DFT results

- trigonal TiSiC2 in P3m1, (11-20) in-plane biaxial strain of -1.5%, no out-of-plane cell relaxation: MACE-MPA-0+D3(BJ) (machine-learned potential) total energy per atom referenced to zero strain 7.038 meV/atom, average in-plane stress (σxx + σyy)/2 (tensile > 0) -6.766 GPa
- rhombohedral LiSbF6 in R-3: PBE0@PBE calculated E_gap 8.15 eV
- monoclinic Sb2Se5 in P21/c: B3LYP calculated minimum direct energy gap 2.086 eV
- α-Cr: PBEsol unit-cell parameter a 2.816 Å, crystal density 7.734 g cm⁻³, mean nearest-neighbor separation 2.439 Å, minimum distance from Cr to any other atom 2.439 Å [experiment: a = 2.88 Å, density = 7.2 g/cm³ (bcc, 293 K)]
- orthorhombic CoNi2Cu3 in Pmmm, uniaxially strained by -1% along [010]: MACE-MPA-0 (machine-learned potential) total energy per atom referenced to zero strain 0.394 meV/atom, uniaxial stress σ (positive in tension) -1.090 GPa
- trigonal ordered CdS0.75Se0.25 in P3m1: PBEsol incompressibility 59 GPa
- monoclinic Ga3P2N in Cc, uniaxially strained by +3% along [100]: PBEsol unit-cell parameter a 6.446 Å, lattice constant b 10.79 Å, unit-cell parameter c 6.232 Å, crystal density 4.655 g cm⁻³, mean nearest-neighbor separation 2.106 Å, shortest center-to-vertex distance in the N coordination polyhedron 1.987 Å
- scheelite-type NaO4I in I41/a: optB88-vdW average electron effective mass 0.51 m₀
- SnCd4SeTe4 in R3m: LDA electronic density of states near the Fermi level (within about 0.2 eV) 0.209 states/eV per atom
- cubic Mo6AlSi in Pm-3: LDA atomic volume 14.3 Å3/atom
- Mg3B2O6 in Pnnm, +0.75% biaxial strain in the (010) plane: PBEsol atomic volume 9.4 Å3/atom [experiment: unstrained Mg3B2O6 (Pnnm): volume = 9.29 Å³/atom (diffraction)]
- Re2CoB2 in P4/mbm: r2SCAN+rVV10 (remark: doubtful: it includes the strain energy of another functional's geometry) heat of formation -0.23 eV per atom
- hexagonal TaNi6Ge3Si3 in P-6m2: PET-OMat-S (machine-learned potential) incompressibility 164 GPa
- cubic SnO in Fm-3m: CHGNet 0.3.0 (machine-learned potential) highest phonon frequency at q = 0 for the cell used in the calculation 295.0 cm-1
- Fe2HfSi2 in Pbcm, -4.5% biaxial strain in the (100) plane: MACE-MPA-0 (machine-learned potential) total energy per atom referenced to zero strain 73.32 meV/atom, average in-plane stress (σxx + σyy)/2 (tensile > 0) -22.58 GPa
- tetragonal CaZnO2 in P-4m2: PBEsol min. optical phonon freq. at Γ (imag. as negative) 185.6 cm-1
- eskolaite (Cr2O3): rigid-ion Morse (force field) atomic volume 9.8 Å3/atom [experiment: volume = 9.62 Å³/atom (diffraction)]
- tetragonal NbN in I41md: r2SCAN atomic volume 10.9 Å3/atom [experiment: NbN (Fm-3m): volume = 10.47 Å³/atom (diffraction)]
- trigonal Ni2OTe in P3m1, in the Mn2OTe lattice: PBEsol electronic density of states near the Fermi level (within about 0.2 eV) 1.180 states/eV per atom, Fermi-surface average of vF 1.720 10⁵ m/s, spin polarization ratio near the Fermi energy 3.62 %, maximum site-projected spin moment 1.061 Bohr magnetons
- trigonal Sn6S5Se in P-3m1: PBEsol crystal density 5.464 g cm⁻³, mean nearest-neighbor separation 2.882 Å, unit-cell parameter a 4.087 Å, unit-cell parameter c 19.99 Å, Sn-site bond length averaged over the 6 nearest neighbours 2.889 Å
- rhombohedral RbLaS2 in R-3m, +2.4% biaxial strain parallel to (10-10): r2SCAN total energy per atom referenced to zero strain 8.054 meV/atom, average in-plane stress (σxx + σyy)/2 (tensile > 0) 1.684 GPa
- orthorhombic MgMoO3 in Cmcm: PBEsol atomic volume 9.8 Å3/atom
- CdTe in I-4m2, on the lattice of MnTe: PBEsol mean nearest-neighbor separation 2.660 Å, Cd-site bond length averaged over the 4 nearest neighbours 2.660 Å
- rhombohedral Sb3As in R-3m, +3% biaxial strain parallel to (0001): PBE unit-cell parameter a 8.767 Å, unit-cell parameter c 10.99 Å, crystal density 5.994 g cm⁻³, mean nearest-neighbor separation 2.788 Å, shortest center-to-vertex distance in the As coordination polyhedron 2.788 Å, maximum distance from As to its first-shell neighbors 2.788 Å